Simulation summary

Calculations on MgCuZn4O6 in P3m1 with PBEsol yield a max. atomic spin moment ms of 0.022 Bohr magnetons. With PBE+U, we obtain for Eu2YCo in Pnma a max. atomic spin moment ms of 6.800 Bohr magnetons. With WC, we obtain for sodium manganese dioxide (NaMnO2) in P-1 a max. atomic spin moment ms of 3.036 Bohr magnetons. As measured, it has an ordered moment of 2.92 μB (for Mn, neutron powder diffraction). With LAK, we obtain for ScBi2FeO6 in R3 (remark: not the ground state) a max. atomic spin moment ms of 4.130 Bohr magnetons. Calculations on cobalt(II,III) oxide (Co3O4) in Fd-3m (at 4.5 GPa) with PBEsol yield a max. atomic spin moment ms of 2.155 Bohr magnetons. When Co3O4 (spinel, Fd-3m) is measured, the ordered moment is 3.26 μB (for Co, 4.2 K, Co2+ on tetrahedral A sites). With r2SCAN, we obtain for GdInN2 in R-3m (+3% biaxial strain in the (0001) plane) a max. atomic spin moment ms of 6.752 Bohr magnetons. Calculations on NbV3O8 in C222 with PBEsol (remark: doubtful) yield a max. atomic spin moment ms of 1.300 Bohr magnetons. With LDA, we obtain for Ca3Mn2O7 in Cmcm a max. atomic spin moment ms of 2.783 Bohr magnetons. Calculations on SrCa3Mn2O8 in P4mm with PBE+U yield a max. atomic spin moment ms of 2.960 Bohr magnetons. Calculations on Zr3Mn2Ni6 in Pmmn with PBE yield a max. atomic spin moment ms of 2.550 Bohr magnetons. Calculations on ScCrV2O8 in C2/m with PBE+U yield a max. atomic spin moment ms of 2.910 Bohr magnetons. With HSE06, we obtain for KVH3 in Pm-3m a max. atomic spin moment ms of 2.677 Bohr magnetons. Calculations on manganese metasilicate (MnSiO3) in R-3 (on the lattice of MnGeO3) with r2SCAN yield a max. atomic spin moment ms of 4.538 Bohr magnetons. With HSEsol, we obtain for Fe3N4 in Fd-3m a max. atomic spin moment ms of 1.841 Bohr magnetons. With PBEsol, we obtain for delafossite cuprous chromite (remark: not the ground state) a max. atomic spin moment ms of 2.817 Bohr magnetons. In the lab, CuCrO2 (R-3m) shows an ordered moment of 2.8 μB (for Cr, give or take 0.2, the largest moment of an elliptical helix, at 5 K, by neutron diffraction, on a single crystal). With PBE, we obtain for rutile iron(II) fluoride in P4_2/mnm (+1% uniaxial strain along [001], other dimensions held) a max. atomic spin moment ms of 3.608 Bohr magnetons, an E_strain of 0.312 meV atom⁻¹ and a uniaxial stress (+ tensile, − compressive) of 1.504 GPa. In the lab, unstrained FeF2 (P42/mnm) shows an ordered moment of 4 μB (for Fe, 23 K).